First-principles data

compound; symmetry; observed; theory; V/N [Å³ per atom]
K2Sb2SSe3; P1; -; PET-OMAD-S (machine-learned potential); 31.2
SnSi5; C2/m; -; ωB97X; 21.3
MoRu3; Pm-3m; -; r²SCAN+rVV10; 13.9
Al3N2P; I-4m2; -; vdW-DF-cx; 13.3
PbMoF6; R-3; -; SevenNet-0 (machine-learned potential); 19.3
Hf2CaSrO6; Imm2; -; HSE03+SOC; 13.3
Cu2ZrSiGe; Cmcm; -; DFT (LDA); 14.3
TiZrGe2O8; I-4; -; DFT (LDA); 9.7
3R-MoTe2; R3m; MoTe2 (P63/mmc): volume 24.96 Å³/atom (diffraction); r²SCAN+rVV10; 25.9
Mg2Na2PAs; P4mm; -; DFT-PBEsol; 21.9
ZrTa3Si2; Fmm2; -; DFT (r2SCAN); 16.7
PtPdCd2Ca; Cmcm; -; DFT (r2SCAN); 21.5